* GeLa4Ru4Si3 (I4mm, no. 107): HSE06 V/N 22 Å³ per atom
* Au2Na2Se4Th (C2/m, no. 12): PBEsol V/N 24 Å³ per atom
* CaLi2Si (F-43m, no. 216): PBEsol V/N 19 Å³ per atom
* InPt2Sc (P4/mmm, no. 123): LDA V/N 17 Å³ per atom
* AuHfMgZn (F-43m, no. 216): MS-PBEl V/N 18 Å³ per atom
* CoMnSe4Zn2 (P-42m, no. 111): PBEsol (remark: doubtful) V/N 21 Å³ per atom
* SrCaZn4Bi4 (C2/m): HSE06 V/N 29 Å³ per atom
* BaCu2Si (R-3m, no. 166): MACE-MPA-0 (machine-learned potential) V/N 22 Å³ per atom
* GeS (germanium(II) sulfide) (R-3m, no. 166): rVV10 (remark: doubtful: it relaxed to a cell whose proportions differ from the given one's by over 8%) V/N 23 Å³ per atom; vs measured: GeS (Pnma): volume 20.48 Å³/atom (diffraction)
* epsilon-NiIn (P6/mmm): HSEsol V/N 16 Å³ per atom
* AsBiLa3Sb (C2/c, no. 15): GAM V/N 36 Å³ per atom
* CaNa2O2 (P-3m1, no. 164): r2SCAN V/N 14 Å³ per atom
* AgBa4Cu3Mg4 (I4mm, no. 107): PET-MAD-S 1.6 (machine-learned potential) V/N 30 Å³ per atom
* CuS2Y (P-42_1m, no. 113): optB88-vdW V/N 21 Å³ per atom; vs measured: CuS2Y (Pnma): volume 21.06 Å³/atom (diffraction)
* AlGa5PSb5 (P3m1, no. 156): r²SCAN+SOC V/N 27 Å³ per atom
* Au2S (digold sulfide) (Pn-3m, no. 224), under 1 GPa pressure: PBEsol V/N 24 Å³ per atom; vs measured: Au2S (Pn-3m) at ambient pressure: volume 21.09 Å³/atom (diffraction)